Computed values

Q: What does AM05 give for a slab model of the (100) surface of Ta-W compound TaW (about 8 Å thick, with V for the outermost Ta)?
A: The work function Φ is 3.64 eV.

Task: estimate the GGA-PBEsol result for a (11-20)-oriented surface of lead tin selenide Pb<sub>2</sub>SnSe<sub>3</sub> (P-3m1) (6.4 Å film).
Answer: work function Φ 4.11 eV

Task: estimate the DFT-LDA result for Ti<sub>2</sub>CS MAX phase(11-20) (7.9 Å film).
Answer: work function Φ 4.09 eV

As measured, Rh (Fm-3m) has a work function of 5.03 eV (photoelectric).
Q: What does GGA-PBE give for hcp Rh(11-20) (9.5 Å film)?
A: The work function Φ is 4.72 eV.

Q: What does GGA-PBEsol give for a (001)-oriented surface of Ru-Rh compound Ru<sub>3</sub>Rh (Cmcm) (8.6 Å film)?
A: The work function Φ is 5.20 eV.

Task: estimate the WC result for S substituting for Br (S<sub>Br</sub>) in a sheet of InBiPBr (under +2% of biaxial strain in its plane, 25% S) (remark: doubtful).
Answer: work function Φ 5.38 eV

Measurements on the (111) surface of Fe (Im-3m) find a work function of 4.81 eV ((111) face).
Task: estimate the GGA-PBE result for alpha-Fe(111) (7.4 Å film).
Answer: work function Φ 3.89 eV

Task: estimate the r²SCAN result for the (11-20) surface of BaCaGa4P4 (P-3m1) (5.9 Å film).
Answer: work function Φ 3.98 eV

Task: estimate the RPBE result for ordered NbAs<sub>0.5</sub>P<sub>0.5</sub>(010) (Imm2) (6.8 Å film).
Answer: work function Φ 4.46 eV

Task: estimate the GGA-PBE result for WGeSi(001) (Cmcm) (7.0 Å film).
Answer: work function Φ 4.34 eV

Task: estimate the r²SCAN result for a slab model of the (001) surface of Na-Hg compound NaHg (about 8 Å thick).
Answer: work function Φ 2.90 eV

Q: What does GGA-PBE give for a (110)-oriented surface of Lu-Au-In compound LuAu<sub>2</sub>In (Fm-3m) (4.9 Å film)?
A: The work function Φ is 4.12 eV.

Q: What does GGA-PBEsol give for ordered AlP<sub>0.4</sub>As<sub>0.4</sub>Sb<sub>0.2</sub>(010) (Imm2) (6.0 Å film)?
A: The work function Φ is 5.00 eV.

Q: What does r²SCAN give for NbVCO(11-20) (R3m) (7.6 Å film)?
A: The work function Φ is 3.69 eV.

Task: estimate the vdW-DF result for a (110)-oriented surface of W-Ni compound WNi<sub>4</sub> (I4/m) (12.0 Å film).
Answer: work function Φ 4.01 eV

Q: What does GGA-PBE give for the (111) surface of L12 TaCo3 (Pm-3m) (8.3 Å film)?
A: The work function Φ is 4.63 eV.